DFT results

Pt₂Pd₃RuSi₃ (space group No. 6), uniaxial strain ∥ [100]: -2.25% by PBEsol => average volume per atom 14.1 Å³ per atom
BiSbTe₃ (space group No. 160), uniaxial strain ∥ [112̄0]: -0.75% by LDA => average volume per atom 32.2 Å³ per atom
TaSi₃C₄ (space group No. 156), uniaxial strain ∥ [0001]: +1.6% by PET-MAD-S 1.6 (machine-learned potential) => average volume per atom 11.4 Å³ per atom
wurtzite CdS (space group No. 186), biaxial ε∥ = -0.75%, (0001) plane by SevenNet-0 (machine-learned potential) => average volume per atom 26.1 Å³ per atom [experimental value: unstrained CdS (P63mc): volume = 25.12 Å³/atom (diffraction)]